Task: estimate the DFT (PBEsol) result for cubic cerium monoxide [No. 225] (remark: doubtful).
Answer: DOS near EF (about ±0.2 eV) 1.277 states/eV per atom

In experiments on unstrained AlSb (sphalerite, F-43m), the band gap is 1.58 eV (300 K, indirect).
Q: What does GW (G0W0@PBE) give for wurtzite aluminum antimonide (applied [112̄0]–[0001] shear of +3%)?
A: The theoretical band gap Eg is 1.40 eV.

Q: What does DFT (PBE) give for Al2GaAs3 [I-4m2] (remark: without LO-TO splitting)?
A: The highest phonon wavenumber at q = 0 (without LO–TO splitting) is 374 cm^-1.

Task: estimate the HSE06@PBE result for SnGeSi2O8 [Cmm2] (+3.6% uniaxial strain along [100], other dimensions held).
Answer: theoretical minimum direct energy gap 3.942 eV

Experimentally, unstrained InN (P63mc) has a volume of 15.39 Å³/atom (diffraction).
Q: What does DFT (PBE) give for zinc-blende indium nitride (+1% [111] uniaxial strain)?
A: The atomic volume is 16.1 Å³ per atom.

Task: estimate the HSE03 result for cubic HfO₆PbSnTi [No. 216] (at a pressure of 6 GPa).
Answer: theoretical band gap Eg 2.84 eV

Task: estimate the DFT (PBEsol) result for Sn3PbSeS3 [Pm-3m].
Answer: theoretical band gap Eg 0.00 eV

Task: estimate the DFT (PBE) result for cubic CoFeO₈Ti₄ [No. 216] (remark: doubtful: it includes the strain energy of another functional's geometry).
Answer: formation energy from the elements -2.31 eV per atom

Task: estimate the PBEsol+D3(BJ) result for tetragonal lithium indium oxide (at a pressure of 20 GPa).
Answer: electron effective mass m* 0.34 m₀

Q: What does DFT (PBEsol) give for PbZnSe2 [R3m] (at 1.5 GPa)?
A: The theoretical band gap Eg is 0.32 eV.

Task: estimate the RPBE result for MnAg [Pm-3m] (remark: not the ground state).
Answer: bulk modulus K 80 GPa

Task: estimate the SevenNet-0 (machine-learned potential) result for Zr4GaAlC2 [P-6m2].
Answer: Hill shear modulus 43.51 GPa, aggregate Young's modulus Y (VRH) 116.4 GPa, elastic constant C11 168.9 GPa, elastic constant C12 79.89 GPa, elastic constant C13 99.74 GPa and elastic constant C33 185.0 GPa